Computed values

V4CP2 (P-62m), -4.5% uniaxial strain along [11-20] / GGA-PBEsol / DOS near E_F (about ±0.4 eV) 0.616 states/eV per atom
thorium diantimonide (P4/nmm), +1.5% biaxial strain in the (110) plane / GGA-PBEsol / a 4.383 Å / c-axis length 9.134 Å / calculated density 9.002 g/cc / mean nearest-neighbour (NN) spacing 3.135 Å / d_min(Sb–first shell) 3.065 Å / maximum first-shell bond length around antimony 3.344 Å; vs measured: unstrained ThSb2 (C38, P4/nmm): a = 4.34, c = 9.15 Å
NbWS2Te2, two-dimensional (2D) nanosheet / r²SCAN / mean nearest-neighbour (NN) spacing 2.529 Å / out-of-plane distance between the outermost atoms 3.359 Å / a 3.464 Å / cell length b 6.008 Å / mean Nb-site bond distance (CN = 3) 2.458 Å
selenium dioxide (Pmc2_1) / PBE+D3 / calculated E_g (direct) 3.709 eV
LiMnSeTe (Cm), -3% uniaxial strain along [100] / GGA-PBEsol (remark: doubtful) / energy difference ΔE with respect to the unstrained lattice 2.843 meV per atom
SnCSi2O8 (P3m1) / GGA-PBEsol / mean atomic volume 17 Å3/atom
PbI2, sheet, +1% biaxial strain in its plane / GGA-PBEsol / lowest Γ-point phonon frequency excluding acoustic modes (imaginary reported as negative) 60.82 cm^-1
TaNbO5 (Pmn21), +3% biaxial strain in the (001) plane, other dimensions held / LDA (remark: doubtful) / energy difference ΔE with respect to the unstrained lattice 30.01 meV per atom
TiO2 (P3221), +1.6% biaxial strain in the (0001) plane / Buckingham (force field) / energy difference ΔE with respect to the unstrained lattice 1.242 meV per atom / average in-plane stress (σ_xx + σ_yy)/2 (tensile > 0) 0.583 GPa
Cd5HgS3Te3 (P3m1), -1% biaxial strain in the (11-20) plane / r²SCAN / out-of-plane strain ε_⊥ for the (11-20) orientation 1.171 %
W3Mo3Co7 (R3m), +2% uniaxial strain along [0001] / GGA-PBE / net magnetic moment μ 0.1 μB per atom
InGaSbAs (R3m) / PET-OMat-S (machine-learned potential) / E_form -0.2 eV atom⁻¹
rhombohedral boron carbide (R-3m) / HSE06 / calculated E_gap 2.5 eV; vs measured: band gap = 2.1 eV (rhombohedral, 298 K, listed as direct)
Sc3YAl2N6 (C2/m) / GGA-PBEsol / lowest Γ-point phonon frequency excluding acoustic modes (imaginary reported as negative) -193.8 cm^-1
ruthenium, -2.4% biaxial strain in the (11-20) plane / WC / mean atomic volume 13 Å3/atom; vs measured: unstrained Ru (P63/mmc): volume = 13.57 Å³/atom (diffraction)
delta′-Ti2N (I41/amd), -0.5% biaxial strain in the (100) plane / GFN1-xTB (tight binding) / energy difference ΔE with respect to the unstrained lattice 0.144 meV per atom / average in-plane stress (σ_xx + σ_yy)/2 (tensile > 0) -0.864 GPa
MnCoAgSn (F-43m), +0.8% uniaxial strain along [111] / WC / DOS near E_F (about ±0.2 eV) 0.801 states/eV per atom / Fermi velocity averaged over the Fermi surface 3.714 10⁵ m/s / spin polarisation in the vicinity of the Fermi level -37.91 % / maximum spin magnetic moment on a single atom 3.405 Bohr magnetons
Ga5Al3N8 (P3m1), -0.5% uniaxial strain along [1-100] / GGA-PBEsol / hole effective mass m_h* harmonically averaged over directions 0.676 m_e / energy difference ΔE with respect to the unstrained lattice 0.272 meV per atom / uniaxial stress (tension positive) -1.502 GPa
SnO, sheet / rSCAN / E_vac − E_CBM 2.5 eV
CoIr2 (P-3m1), +1% biaxial strain in the (0001) plane / GGA-PBEsol / out-of-plane strain ε_⊥ for the (0001) orientation -0.512 %
Mn2AlP (P2_1) / PET-OMat-S (machine-learned potential) / mean atomic volume 12 Å3/atom
aluminum niobate (Cmmm), +3% uniaxial strain along [001] / r²SCAN / calculated E_g (direct) 1.786 eV
hexagonal zinc selenide / GGA-PBEsol / energy relative to zinc blende 2.58 meV per atom
ZrMoH (Amm2) / LDA / mean atomic volume 13 Å3/atom